First-principles data

[LDA] Bi2SbSe3 [P3m1]: volume per atom = 27.7 Å3/atom
[GGA-PBEsol] NbVC [P3m1, #156], ε_biax = +4.5% in the (11-20) plane: DOS within ~0.2 eV of EF = 0.547 states/eV per atom, strain energy = 64.80 meV/atom, average in-plane stress (tensile positive) = 17.78 GPa
[GGA-PBE] TiNbN2 [P3m1]: cell parameter a = 3.207 Å, c = 5.706 Å, density = 5.517 g/cc, mean nearest-neighbour (NN) spacing = 1.976 Å
[PET-MAD-S 1.6+D3(BJ) (machine-learned potential)] SnGeSSe3 [P3m1, #156]: volume per atom = 23.6 Å3/atom
[HSE06@PBE] Ba2SnGeTe4, sheet: computed minimum direct band gap = 0.656 eV
[GGA-PBE] Hf3Ta2NbC6 [C2/m, #12], ε_biax = -1% in the (001) plane: DOS within ~0.4 eV of EF = 0.279 states/eV per atom, strain energy = 4.371 meV/atom, average in-plane stress (tensile positive) = -5.940 GPa
[GGA-PBEsol] PtNiGeSi [Pmn21, #31], ε_biax = -1.2% in the (001) plane: volume per atom = 13.9 Å3/atom
[GGA-PBE] AuBS2 [I-42d, #122]: enthalpy of formation = -0.07 eV per atom
[CHGNet 0.3.0+D3(BJ) (machine-learned potential)] GaBNP [P-6m2, #187], ε_biax = +2.4% in the (0001) plane: volume per atom = 15.2 Å3/atom
[revPBE] TaNb3As2P2 [Cm, #8]: DOS within ~0.2 eV of EF = 0.170 states/eV per atom
[GGA-PBEsol] Lu2F3Cl3 [P-6m2, #187]: volume per atom = 15.7 Å3/atom
[GGA-PBEsol] Fe3Ni3O8 [Imm2], +0.8% uniaxial strain along [001] (remark: doubtful): cell parameter a = 5.591 Å, length of lattice vector b = 5.724 Å, c = 8.213 Å, density = 5.959 g/cc, mean nearest-neighbour (NN) spacing = 1.891 Å, minimum first-shell coordination distance d_min of O = 1.860 Å
[GGA-PBE] Na2OsO4 [P-62m, #189], -3.6% (0001) biaxial strain, out-of-plane dimension fixed: average in-plane stress (tensile positive) = -5.608 GPa
[GGA-PBE] MnGa4 [Im-3m, #229], ε_biax = +1.2% in the (001) plane: density = 6.175 g/cc, mean nearest-neighbour (NN) spacing = 2.443 Å, minimum first-shell coordination distance d_min of Ga = 2.443 Å, longest Ga–neighbour distance in the first coordination sphere = 2.443 Å, lattice strain perpendicular to the (001) planes = -0.766 %
[PET-OMat-S (machine-learned potential)] C11b tungsten disilicide, ε_biax = -0.5% in the (001) plane: volume per atom = 13.6 Å3/atom [experiment: unstrained WSi2 (I4/mmm): volume = 13.48 Å³/atom (diffraction)]
[r²SCAN] ZrCo2 [Fd-3m, #227]: volume per atom = 13.3 Å3/atom [experiment: volume = 13.89 Å³/atom (diffraction)]